First-principles data

1. Co6 Ni1 Ti5 (Immm, no. 71): EAM (force field) (remark: doubtful: it relaxed to a cell whose proportions differ from the given one's by over 8%) Hill-averaged shear modulus G$_H$ 41.10 GPa, E$_{VRH}$ 112.5 GPa, Poisson's ratio ν$_H$ in the Hill approximation 0.368, polycrystalline longitudinal sound velocity 5.468 km s⁻¹, aggregate shear-wave velocity V$_S$ 2.496 km s⁻¹, θ$_D$ from the mean sound velocity 350.3 K
2. Co1 Nb2 Si3 (Cmmm, no. 65): PET-OMat-S (machine-learned potential) E$_{form}$ -0.30 eV per atom
3. C4 Mo1 Nb3 V2 (P3m1, no. 156): rMS-RPBEl magnetic moment 0.06 Bohr magnetons per atom
4. C1 N1 S2 Y4 (P2/m, no. 10), +0.8% biaxial strain in the (001) plane: r2SCAN meta-GGA length of lattice vector a 6.404 Å, unit-cell parameter b 3.702 Å, c 6.605 Å, density ρ 4.996 g cm⁻³, avg. NN distance r$_{NN}$ 2.578 Å, shortest bond length from N to its first coordination sphere 2.513 Å
5. Bi1 H1 In1 Rb1 (R3m, no. 160): HSE12s average electron effective mass 0.04 m₀
6. WC (P63/mmc): DFT (PBEsol) aggregate shear-wave velocity V$_S$ 4.081 km s⁻¹, θ$_D$ from the mean sound velocity 617.0 K [measured: WC (P-6m2): transverse speed of sound = 4.3 km/s (ceramic, hot-pressed, 2.8 wt% W2C, about 1% porosity), Debye temperature = 621 K (calorimetric, per gram-atom of alloy, low-temperature heat capacity)]
7. Ag3 O4 P1 (P$\bar{4}$3n, no. 218), +0.8% uniaxial strain along [001]: r2SCAN meta-GGA threshold energy for strong absorption (10 per micrometer) 4.140 eV, reflectivity R(λ = 589 nm) 12.54 %, index of refraction n for 589 nm light 2.095, absorption index k at 589 nm 0.057, index of refraction n for 193 nm light 2.012, absorption index k at 193 nm 0.947 [measured: unstrained Ag3 O4 P1 (P-43n): refractive index = 1.975 (powder, at 589 nm, grain immersion in index oils)]
8. As4 B1 Ga3 (Cm, no. 8): SevenNet-l3i5+D3(BJ) (machine-learned potential) Hill-averaged shear modulus G$_H$ 28.25 GPa, E$_{VRH}$ 72.36 GPa, Poisson's ratio ν$_H$ in the Hill approximation 0.281, Vickers hardness (empirical model) 4.266 GPa, polycrystalline longitudinal sound velocity 4.127 km s⁻¹, aggregate shear-wave velocity V$_S$ 2.280 km s⁻¹
9. Hf1 Ir1 O6 Sr2 (C2/m, no. 12): AM05 DOS within ~0.2 eV of E$_F$ 0.531 states/eV per atom, spin polarization near the Fermi level -17.54 %, largest single-site spin moment (m$_{max}$) 0.304 μ_B
10. C$_6$H$_{10}$Cl$_4$N$_4$Pt (P$\bar{1}$, no. 2), at 6 GPa: rVV10 average volume per atom 10.1 Å3/atom [measured: C6H10Cl4N4Pt (P-1) at ambient pressure: volume = 12.77 Å³/atom (293 K, diffraction)]
11. Ir1 Ni5 (P$\bar{6}$2m, no. 189): rMS-RPBEl DOS within ~0.2 eV of E$_F$ 1.290 states/eV per atom, spin polarization near the Fermi level -54.31 %, largest single-site spin moment (m$_{max}$) 0.797 μ_B
12. Ga1 Mg2 Pd2 (Immm, no. 71): r2SCAN meta-GGA average volume per atom 17.3 Å3/atom
13. Cl12 Mo1 Rb2 W1 (R$\bar{3}$m, no. 166), +3% biaxial strain in the (0001) plane: DFT (PBEsol) magnetic moment 0.12 Bohr magnetons per atom
14. Y2CoWO6 (R-3), on the lattice of Y2CoCrO6: r2SCAN-L magnetic moment 0.30 Bohr magnetons per atom
15. Bi1 Cd2 O6 Sb1 (R$\bar{3}$, no. 148): PBEsol+D3 average electron effective mass 0.86 m₀
16. Ga8TeSe4S3 (P3m1): r2SCAN+D3(BJ) calculated E$_g$ 0.71 eV
17. C2 Ga1 Mo4 Ni1 (P$\bar{6}$m2, no. 187): DFT (PBEsol) DOS within ~0.2 eV of E$_F$ 0.817 states/eV per atom
18. Cr8Ni (I4/mmm): DFT (PBEsol) elastic constant C$_{33}$ 452.5 GPa, elastic constant C$_{44}$ 56.52 GPa, Poisson's ratio ν$_H$ in the Hill approximation 0.367, polycrystalline longitudinal sound velocity 6.901 km s⁻¹, aggregate shear-wave velocity V$_S$ 3.159 km s⁻¹, θ$_D$ from the mean sound velocity 474.7 K
19. C$_4$H$_{10}$Br$_2$CuN$_{10}$ (P$\bar{1}$, no. 2), at 8 GPa: DFT-LDA largest single-site spin moment (m$_{max}$) 0.480 μ_B
20. Co2 Cr1 (Cm, no. 8), at 8 GPa: DFT (PBEsol) maximum distance from Cr to its first-shell neighbors 2.493 Å, volumetric strain -2.656 %
21. Br1 Nd1 S1 (P4/nmm, no. 129): LDA (VWN) largest single-site spin moment (m$_{max}$) 3.124 μ_B
22. RhAg3Cu4 (P2/m), +2.4% biaxial strain in the (001) plane, other dimensions held: r2SCAN meta-GGA calculated E$_g$ 0.00 eV
23. TiCrP (P-62m), +0.8% biaxial strain in the (0001) plane: r2SCAN meta-GGA perpendicular strain ε$_⊥$ along the (0001) normal -0.617 %
24. Ba1 F1 Li1 Se1 (P4/nmm, no. 129): r2SCAN meta-GGA harmonic mean of the directional hole effective masses 0.941 m₀